Lattice constant a, by material and method

ZnMn2O4 (I41/amd)
- calculated, PBE0: 5.699 Å
- calculated, PBE: 5.732 Å
- calculated, PBEsol: 5.669 Å
- calculated, revTPSS: 5.715 Å
- calculated, HSE06: 5.701 Å
- experiment: 8.087 Å (tetragonally distorted spinel)
- experiment: 5.72 Å (hetaerolite)

cubic CsGeCl3
- calculated, PBE: 5.339 Å
- calculated, r2SCAN: 5.266 Å
- calculated, PBEsol: 5.202 Å
- experiment: 5.475 Å (cubic, 448 K)

rutile (TiO2)
- calculated, HSE06: 4.581 Å
- calculated, PBEsol: 4.594 Å
- calculated, r2SCAN: 4.597 Å
- calculated, LDA: 4.553 Å
- calculated, PBE0: 4.579 Å
- experiment: 4.594 Å (rutile)
- experiment: 4.584 Å (rutile)
- experiment: 4.59 Å (tP6)

LiRh (P-6m2)
- calculated, PBEsol: 2.636 Å
- calculated, PBE: 2.665 Å
- calculated, r2SCAN: 2.644 Å
- experiment: 2.649 Å (WC type)

CuAlBr4 (P-42c)
- calculated, r2SCAN: 5.768 Å
- experiment: 5.732 Å (single crystal, single-crystal X-ray diffraction)

GdTiGe (I4/mmm)
- calculated, PBEsol: 4.002 Å
- experiment: 4.06 Å (diffraction)

BaAlGeH (P3m1)
- calculated, PBEsol: 4.328 Å
- experiment: 4.345 Å (300 K, diffraction)
- experiment: 4.345 Å (powder diffraction)
- experiment: 4.344 Å (295 K, powder X-ray diffraction)

LiBeAs (P4/nmm)
- calculated, PBE: 3.752 Å
- calculated, LDA: 3.682 Å
- calculated, PBEsol: 3.717 Å
- calculated, r2SCAN: 3.74 Å
- experiment: 3.749 Å (diffraction)